DFT results

LAK gives AsSeI in P21/c, monoclinic a length of lattice vector a of 9.274 Å, a unit-cell edge length b of 4.717 Å, a lattice constant c of 12.863 Å and a β of 130.39 °.
GGA-PBEsol gives monoclinic GeP in C2/m, monoclinic a calculated band gap Eg of 0.22 eV. In the lab, it shows a band gap of 0.9 eV.
r²SCAN predicts that erbium bismuth tungsten oxide (ErBiW2O9) in Pnma, orthorhombic has a volume per atom of 13.6 Å^3/atom. When ErBiW2O9 (Pnma) is measured, the volume is 13.79 Å³/atom (293 K, diffraction).
PBE+U predicts that Ni3TeO6 in R3, rhombohedral has a longitudinal sound velocity of 6.42 km/s, a shear sound velocity of 3.47 km/s and a Debye temperature (ΘD) of 518 K.
r²SCAN gives cubic BaF2 in Fm-3m, cubic (remark: of the electrons alone, at long wavelengths) a refractive index (RI) of 1.51 and a linear birefringence of 0.000. In the lab, BaF2 (Fm-3m) shows a refractive index of 1.47 (at 800 nm).
HSE06+D3 predicts that α-Bi2O3 has a heat of formation of -1.18 eV per atom. In the lab, it shows a formation enthalpy of -573.9 kJ/mol.
r²SCANh predicts that thallium bismuth telluride (TlBiTe2) in R-3m, rhombohedral has a calculated direct band gap of 0.97 eV.
GGA-PBEsol gives orthorhombic TbMnO3 (remark: the highest polar mode's) a zone-centre transverse optical phonon frequency of 589 cm^-1.
HSE06+D3 gives barium nickel fluoride (BaNiF4) in Cmc21, orthorhombic a heat of formation of -3.29 eV per atom.
HSE predicts that A15 V3Ge in Pm-3n, cubic has a spin moment per V atom of 1.45 Bohr magnetons.
r²SCAN0 gives tetragonal TlInSe2 in I4/mcm a rigidity modulus μ of the isotropic aggregate of 14.7 GPa, an effective isotropic Young modulus Y of 37.8 GPa, a Poisson's ratio of a randomly oriented polycrystal of 0.280, a second-order elastic constant C11 of 44.7 GPa, a second-order elastic constant C12 of 16.4 GPa and a second-order elastic constant C13 of 14.6 GPa. Experimentally, it has a C11 of 42.11 GPa (single crystal, ultrasonic pulse-echo overlap), a C12 of 12.59 GPa (single crystal, ultrasonic pulse-echo overlap) and a C13 of 8.93 GPa (single crystal, ultrasonic pulse-echo overlap).
BLYP gives Zr2Ga in I4/mcm a length of lattice vector a of 6.787 Å and a lattice constant c of 5.535 Å. As measured, it has a = 6.712, c = 5.443 Å (CuAl2 type).
r²SCAN predicts that Tl3AsSe3 in R3m, rhombohedral has a volume per atom of 30.1 Å^3/atom. Experiment gives it a volume of 28.50 Å³/atom (diffraction).
GGA-PBEsol gives Cs2CuCl4 in Pnma (remark: in its own antiferromagnetic order) a total magnetic moment per atom of 0.00 μ_B/atom. When Cs2CuCl4 (tetragonal layered, I4/mmm) is measured, the saturation moment per atom is 0.1557 μB (in the basal plane, 2 K, SQUID magnetization).
r²SCAN0 gives hexagonal close-packed Ru an incompressibility of 388 GPa. In the lab, it shows a bulk modulus of 320.8 GPa (300 K).
vdW-DF2 gives cubic Co3O4 a heat of formation of -1.38 eV per atom. In the lab, it shows a formation enthalpy of -891 kJ/mol.
r²SCAN+D3 predicts that bismuth manganese telluride (Bi2MnTe4) in R-3m, rhombohedral (remark: D3 may have made this false; in its own antiferromagnetic order) has a total magnetic moment per atom of 0.00 μ_B/atom.
BEEF-vdW, with its ensemble's spread gives thorium sulfide (Th2S3) in Pnma, orthorhombic a heat of formation of -1.99 eV per atom. Measurements on it find a formation enthalpy of -1084 kJ/mol (298.15 K).
r²SCAN gives lanthanum boride (LaB6) in Pm-3m, cubic a second-order elastic constant C44 of 97.3 GPa and a second-order elastic constant C66 of 97.3 GPa. When it is measured, the C44 is 84 GPa (single crystal, 200 K, ultrasonic).
RPBE predicts that La3S4 in I-43d has a total magnetic moment per atom of 0.00 μ_B/atom.
HSE06+D3 gives RbTi2(PO4)3 in R-3c a calculated direct band gap of 4.62 eV.
vdW-DF3-opt2 gives palmierite-type Sr3(PO4)2 a volume per atom of 12.7 Å^3/atom. Experimentally, it has a volume of 12.69 Å³/atom (diffraction).
rev-vdW-DF2 gives gillespite (BaFeSi4O10) a length of lattice vector a of 7.553 Å and a lattice constant c of 16.238 Å. Experiment gives it a = 7.516, c = 16.077 Å (gillespite).
r²SCAN gives La2O2Te in I4/mmm, tetragonal an atomisation energy per atom of 6.46 eV per atom.
HSEsol gives NaNO2 in Imm2 a heat of formation of -0.91 eV per atom. When it is measured, the formation enthalpy is -359 kJ/mol (rhombic, 298 K).
vdW-DF-cx gives nickel boride (Ni3B) in Pnma, orthorhombic a volume per atom of 9.2 Å^3/atom. Experimentally, it has a volume of 9.48 Å³/atom (293 K, diffraction).
optB86b-vdW predicts that inverse spinel Fe2TiO4 in Imma, orthorhombic has a length of lattice vector a of 5.814 Å, a unit-cell edge length b of 5.990 Å and a lattice constant c of 8.498 Å.
r²SCAN gives chalcopyrite AgAlS2 in I-42d a heat of formation of -0.91 eV per atom.
r²SCAN+rVV10 predicts that natrotantite (Na2Ta4O11) has a length of lattice vector a of 6.193 Å and a lattice constant c of 36.598 Å. Experimentally, Na2Ta4O11 (R-3c) has a = 6.198 Å (natrotantite).
HSE06+D3 gives BaGd2ZnO5 in Pnma a volume per atom of 13.8 Å^3/atom. As measured, it has a volume of 14.36 Å³/atom (diffraction).
LDA predicts that potassium tantalum oxide (KTaO3) in Pm-3m, cubic has a high-frequency dielectric constant ε∞ of 5.45. Measurements on KTaO3 (Pm-3m) find an electronic permittivity of 4.592.
PET-OMATPES (a learned potential that was trained on r²SCAN), at its own relaxed structure and not DFT's gives gadolinium silicide (Gd5Si3) in P63/mcm, hexagonal a heat of formation of -0.72 eV per atom.